Calculated properties

formula & space group & case & functional & remark & volume per atom [Å³ per atom] & lab value \\
\hline
SnSi$_{3}$C$_{4}$ & #38 & - & revPBE & - & 12.0 & - \\
Mg$_{3}$ZnO$_{4}$ (magnesium zinc oxide) & #221 & P = 15 GPa & SevenNet-0 (machine-learned potential) & - & 9.0 & - \\
Pb$_{2}$MnHgO$_{4}$ (lead manganese mercury oxide) & #123 & - & PBE & - & 18.2 & - \\
HfO2 & P42/nmc & - & PET-OMAD-S (machine-learned potential) & - & 10.9 & HfO2 (P21/c): volume 11.53 Å³/atom (diffraction) \\
ZnPbO$_{2}$ (zinc lead oxide) & #99 & - & LDA & - & 15.5 & - \\
Mg-Sc-Fe-Sn compound MgSc$_{2}$FeSn$_{3}$ & #62 & - & PBE & - & 22.1 & - \\
antifluorite lithium telluride & - & uniaxially strained by +2.25% along [001] & PBEsol+D3(BJ) & - & 21.5 & unstrained Li2Te (Fm-3m): volume 22.93 Å³/atom (diffraction) \\
TiMoS$_{3}$Se & #156 & - & optB88-vdW & - & 19.7 & - \\
Sr2HfZrO6 & Amm2 & - & PBE & - & 14.4 & - \\
Mo-Co compound MoCo$_{2}$ & #227 & - & LDA & doubtful & 11.3 & - \\
CaMgMnO$_{4}$ (calcium magnesium manganese oxide) & #42 & - & PBEsol & - & 10.8 & - \\
CoPt$_{3}$GeSi$_{3}$ & #6 & biaxial ε$_{∥}$ = +1%, (010) plane & PBE & - & 14.9 & - \\
In$_{2}$Ga$_{5}$As$_{7}$ (indium gallium arsenide) & #160 & biaxial ε$_{∥}$ = +1%, (0001) plane & GFN1-xTB (tight binding) & - & 24.8 & - \\
CsPbCl$_{2}$Br & #123 & - & PBE & - & 39.7 & - \\
TaMn2 & P63/mmc & - & MACE-MPA-0 (machine-learned potential) & - & 13.0 & volume 13.26 Å³/atom (diffraction) \\
PbBi$_{6}$Te$_{10}$ (lead bismuth telluride) & #166 & biaxial ε$_{∥}$ = -0.75%, (0001) plane & PBE+D3(BJ) & - & 33.3 & unstrained PbBi6Te10 (R-3m): volume 33.75 Å³/atom (diffraction) \\